Calculated properties

At the r2SCAN+U level, CaMn4O5 (I4/m) shows a shear modulus of elasticity of 72 GPa and an E of 186 GPa.
At the r2SCAN+rVV10 level, K2HfTe2Cl (P-3m1) shows a ρλ figure of merit of 34.8 10⁻¹⁶ Ω m², a ρλ along the best axis of 23.2 10⁻¹⁶ Ω m² and a current spin polarization (I_maj − I_min)/(I_maj + I_min) of 4 %.
In the lab, Sr2TiO4 (I4/mmm) shows a band gap of 3.25 eV (powder, photoelectrochemical photocurrent spectrum). At the HSE06 level, layered perovskite strontium orthotitanate shows a calculated band gap of 3.57 eV.
According to r2SCAN+rVV10, tetragonal Cs2CdGeSe4 (I-42m) has a net magnetization of 0.00 μB per atom.
According to r2SCAN, CrTiNbO6 (P-421m) has a calculated band gap of 1.64 eV.
At the r2SCAN level, ScTi2W2MoC6 (R3m) shows a K0 of 303 GPa.
According to r2SCAN, Sc4MgB4ON2 (P-3m1) has a phonon-limited electrical resistivity at 300 K in the lowest-resistivity direction of 16.51 μΩ·cm.
According to DD-r2SCANH, hexagonal LiH (lithium hydride) (P6_3/mmc) has a calculated band gap of 4.08 eV.
At the r2SCAN level, cubic Ti16Co13 (I-43m) shows an ωp,mid/ωp,max (principal values) of 0.94, a flat-surface solar absorptance of 38 %, a visible light transmittance of a film 10 nm thick of 14 %, a Q_LSP (−ε′/ε″) at 250 nm of 0.71, a R(250 nm) of 60 % and a reflectance difference between polarizations at 250 nm of 0 points.
At the r2SCAN+U level, monoclinic LiBaV2Si4O12 (P2_1/m) shows a largest local moment of 1.82 Bohr magnetons, a saturation magnetization of 0.00 T and a lowest energy among non-FM spin configurations, referenced to FM of -13.6 meV per magnetic atom.
According to r2SCAN+rVV10, La2BiO2 (Cmcm) has a ρ of 7.38 g cm⁻³, an E_compound − E_competing phases of -107 meV/atom, a cohesive energy of the solid of 6.29 eV atom⁻¹ and a density of states at the Fermi level of 0.04 per eV per atom.
In experiments on AlN (wurtzite, P63mc), the bulk modulus is 211 GPa. According to r2SCAN, Reuss's bound at 300 K, AlN (F-43m) has a r2SCAN Reuss-averaged bulk modulus at 300 K of 204.5 GPa.
At the r2SCAN level, hexagonal ThNiPb (P6_3mc) shows a formation energy from the elements of -0.52 eV atom⁻¹.
At the PBEsol level, NaRhPdSb (P4/nmm) shows a net magnetization of 0.00 μB per atom.
At the r2SCAN+rVV10 level, monoclinic Cd2SbAs (P2_1/c) shows a K0 of 54 GPa.
At the r2SCAN level, monoclinic KFeS2 (potassium dithioferrate) (C2/c) shows a net magnetization of 0.00 μB per atom.
According to r2SCAN, with independent particles, tetragonal TaAu (P4/nmm) has an extinction coefficient k of the film at 365 nm of 2.64 and a film refractive index at 365 nm of 2.90.
At the HSE06 level, rhombohedral Ca4SnO6 (R-3c) shows an average volume per atom of 13.5 Å3/atom.
According to r2SCAN+rVV10, monoclinic CaNiCo2O6 (C2/m) has a net magnetization of 0.00 μB per atom.
At the r2SCAN+rVV10 level, the (01-11) facet of trigonal InBi2 (P-3m1) shows a specific surface energy of 0.38 J/m2.
According to linear response in r2SCAN, tetragonal CoNi4Zn2Si8 (I4/mmm) (spin-orbit: if heavy) has a r2SCAN e-ph coupling parameter λ (incl. SOC correction, if any) of 0.40.
At the r2SCAN+U level, Sr2AgCu2V3O12 (I41/a) shows an average volume per atom of 12.8 Å3/atom.
At the HSE06 level, rhombohedral NaGa3N3H (R3m) shows a calculated Eg (direct) of 0.91 eV, a ρ of 4.87 g cm⁻³ and an E_compound − E_competing phases of 30 meV/atom.
At the r2SCAN+D4 level, rhombohedral Y5N3F4 (R-3m) shows an average volume per atom of 14.0 Å3/atom.